DFT results

| Crystal | Space group | Method | Remark | Result | experiment |
|---|---|---|---|---|---|
| copper aluminum fluoride (Cu2AlF6) | Pnnm, no. 58 | r2SCAN meta-GGA | - | theoretical E_g (direct) 0.11 eV | - |
| scolecite (CaAl2Si3O10·3H2O) | - | HSE06 hybrid DFT | - | theoretical E_g (direct) 6.93 eV; theoretical E_g^SOC 6.93 eV | - |
| C20H12Cl2HgN2 | P2/c, no. 13 | HSE06 hybrid DFT | - | theoretical E_g (direct) 2.85 eV; theoretical E_g^SOC 2.83 eV; theoretical minimum direct band gap with spin-orbit coupling 2.85 eV | - |
| Sr2CeTcO6 | P21/c | r2SCAN meta-GGA | - | theoretical E_g (direct) 0.99 eV | - |
| strontium uranium sulfide (Sr3US7) | Imm2, no. 44 | HSE06 hybrid DFT | - | theoretical E_g (direct) 2.53 eV | - |
| RbAgNiF6 | P312 | HSE06 hybrid DFT | - | theoretical E_g (direct) 2.46 eV | - |
| MgWO3(TeO3) | R3 | HSE06 hybrid DFT | - | theoretical E_g (direct) 4.90 eV; theoretical E_g^SOC 4.34 eV; theoretical minimum direct band gap with spin-orbit coupling 4.69 eV | - |
| Sc3GaO6 | R-3 | HSE06 hybrid DFT | - | theoretical E_g (direct) 6.37 eV; theoretical E_g^SOC 6.26 eV | - |
| MgSb4Se7 | P-3m1, no. 164 | r2SCAN+rVV10 | - | theoretical E_g (direct) 0.34 eV; theoretical E_g^SOC 0.23 eV | - |
| Tl3Cu2MgF9 | Pmm2 | r2SCAN+U | - | theoretical E_g (direct) 0.99 eV; theoretical E_g^SOC 0.82 eV | - |
| sodium zinc gallium selenide (NaZn2GaSe4) | I-42m, no. 121 | HSE06 hybrid DFT | - | theoretical E_g (direct) 2.43 eV; theoretical E_g^SOC 2.34 eV | - |
| bismuth scandium ruthenium oxide (BiSc2RuO8) | Cmmm, no. 65 | HSE06 hybrid DFT | - | theoretical E_g (direct) 1.56 eV | - |
| potassium palladium protactinium selenide (KPdPaSe3) | Cmcm, no. 63 | HSE06 hybrid DFT | - | theoretical E_g (direct) 1.52 eV; theoretical E_g^SOC 1.21 eV; theoretical minimum direct band gap with spin-orbit coupling 1.36 eV | - |
| rubidium gold antimonide (Rb5AuSb2) | R-3m, no. 166 | HSE06 hybrid DFT | - | theoretical E_g (direct) 1.68 eV; theoretical E_g^SOC 1.33 eV; theoretical minimum direct band gap with spin-orbit coupling 1.51 eV | - |
| yttrium zirconium fluoride (YZr2F11) | Ibam, no. 72 | HSE06 hybrid DFT | - | theoretical E_g (direct) 8.25 eV; theoretical E_g^SOC 8.20 eV | - |
| lithium mercury indium fluoride (LiHgInF6) | P42nm, no. 102 | HSE06 hybrid DFT | - | theoretical E_g (direct) 4.82 eV; theoretical E_g^SOC 4.24 eV; theoretical minimum direct band gap with spin-orbit coupling 4.64 eV | - |
| strontium aluminum ruthenium oxide (Sr2AlRuO6) | R-3m, no. 166 | HSE06 hybrid DFT | - | theoretical E_g (direct) 2.56 eV | - |
| potassium neptunium sulfide (K2NpS3) | C2/m, no. 12 | r2SCAN+rVV10 | - | theoretical E_g (direct) 1.24 eV; theoretical E_g^SOC 1.00 eV | - |
| ZnAl2SeS3 | P1, no. 1 | HSE06 hybrid DFT | - | theoretical E_g (direct) 3.96 eV; theoretical E_g^SOC 3.88 eV | - |
| tetragonal Rb2TeBr6 | - | HSE06 hybrid DFT | - | theoretical E_g (direct) 2.86 eV; theoretical E_g^SOC 2.44 eV; theoretical minimum direct band gap with spin-orbit coupling 2.74 eV | Rb2TeBr6 (Fm-3m): optical gap = 2.07 eV (powder, UV-visible absorption edge) |
| cubic LaOF | F-43m, no. 216 | HSE06 hybrid DFT | - | theoretical E_g (direct) 6.72 eV; theoretical E_g^SOC 6.67 eV | - |
| alpha-Dy2S3 | - | HSE06 hybrid DFT | 4f levels left out | theoretical E_g (direct) 1.51 eV | band gap = 1.77 eV (orthorhombic) |
| Tl3ErTm2Te6 | C2/m | r2SCAN+rVV10 | 4f levels left out | theoretical E_g (direct) 1.28 eV; theoretical E_g^SOC 0.62 eV; theoretical minimum direct band gap with spin-orbit coupling 1.03 eV | - |
| Rb2Ba6Sb5HO | I4/mcm, no. 140 | HSE06 hybrid DFT | - | theoretical E_g (direct) 1.60 eV; theoretical E_g^SOC 1.42 eV; theoretical minimum direct band gap with spin-orbit coupling 1.55 eV | - |
| NpPuBr5 | P21/m | HSE06 hybrid DFT | - | theoretical E_g (direct) 0.72 eV | - |
| CaAl2SiO6 | P2/c | HSE06 hybrid DFT | - | theoretical E_g (direct) 6.60 eV; theoretical E_g^SOC 6.61 eV | - |
| Cs2W3O9(TeO3) | P63 | HSE06 hybrid DFT | - | theoretical E_g (direct) 4.09 eV; theoretical E_g^SOC 3.86 eV; theoretical minimum direct band gap with spin-orbit coupling 3.86 eV | - |
| KLi(NH2)2 | Pnma, no. 62 | HSE06 hybrid DFT | - | theoretical E_g (direct) 4.14 eV; theoretical E_g^SOC 4.14 eV | - |
| potassium scandium selenide (KSc5Se8) | C2/m, no. 12 | HSE06 hybrid DFT | - | theoretical E_g (direct) 2.05 eV; theoretical E_g^SOC 1.75 eV; theoretical minimum direct band gap with spin-orbit coupling 1.93 eV | - |
| Sr2YAg5S6 | C2/m | GW (G0W0@r2SCAN) | - | theoretical E_g (direct) 2.46 eV; QP renormalization factor Z_VBM 0.76; quasiparticle renormalization factor Z at the CBM 0.80; theoretical E_g^SOC 2.45 eV; theoretical minimum direct band gap with spin-orbit coupling 2.45 eV | - |
| CaSiP2 | I-42d, no. 122 | HSE06 hybrid DFT | - | theoretical E_g (direct) 2.26 eV; theoretical E_g^SOC 2.05 eV | - |
| cesium molybdenum oxide (Cs2Mo2O7) | C2/m, no. 12 | HSE06 hybrid DFT | - | theoretical E_g (direct) 5.25 eV; theoretical E_g^SOC 5.15 eV | - |